First-principles data

Calculations on hemusite (Cu6SnMoS8) with B3PW91 yield a calculated smallest direct gap of 2.151 eV. With AM05, we obtain for Cd4HgSe2Te3 [#160] (+3.6% [11-20] uniaxial strain) (remark: doubtful: the gap is so narrow that the bands may be crossed or inverted) a calculated smallest direct gap of 0.081 eV. With HSE06 hybrid DFT, we obtain for ordered SnSe0.5Te0.5 [#31] (+1.6% [100] uniaxial strain) a calculated smallest direct gap of 1.100 eV. With GW (G₀W₀@r2SCAN), we obtain for La2STeH2 [#164] a calculated smallest direct gap of 3.092 eV. Calculations on Li2TaBiO6 [#146] with DD-RSH-CAM yield a calculated smallest direct gap of 3.965 eV and a median energy of the optical transitions of 8.535 eV. With HSE06 hybrid DFT, we obtain for rutile-type NiF2 a calculated smallest direct gap of 5.993 eV and a largest spin moment on one atom of 1.784 μB. Experimentally, it has a band gap of 9.0 eV and an ordered moment of 2 μB (rutile, for Ni). With r2SCAN+rVV10, we obtain for BaAl2B2O7 [Cmcm] a calculated smallest direct gap of 5.975 eV. Measurements on BaAl2B2O7 (R32) find an optical gap of 6.19 eV. Calculations on Ga5AlP2Sb4 [#5] (-2.4% equibiaxial strain in (001), other strain components zero) with mBJ yield a calculated smallest direct gap of 1.339 eV. Calculations on ZrTeS4 [#10] with MN12-SX yield a calculated smallest direct gap of 1.610 eV. Calculations on SrYF5 [#123] with evGW0@r2SCAN yield a calculated smallest direct gap of 10.66 eV. With r2SCAN0, we obtain for C18H12P4 [#2] (pressurized to 3 GPa) (remark: doubtful) a calculated smallest direct gap of 1.482 eV. With HSE06 hybrid DFT, we obtain for Rb2ZnCl2Br2 [#139] a calculated smallest direct gap of 4.385 eV.